Computed values

r²SCAN predicts that intermetallic Y₂Zn₁₂Al₅ [R3̄m, No. 166] has a ρλ product along the least favorable axis of 19.3 ×10⁻¹⁶ Ω m².
r²SCAN predicts that tetragonal dicopper sulfide has an average volume per atom of 15 Å3/atom. Experimentally, Cu2S (P43212) has a volume of 15.02 Å³/atom (diffraction).